First-principles data

PET-MAD-S 1.6 (machine-learned potential) predicts that half-Heusler LiZnP has a volume of 15.5 Å³ per atom. In the lab, it shows a volume of 16.08 Å³/atom (diffraction).
DFT-LDA gives monoclinic Zn₄S₂SeTe (010) (Cm) (10.1 Å film) (remark: doubtful: it includes the strain energy of another functional's geometry) a surface energy of 0.47 J/m².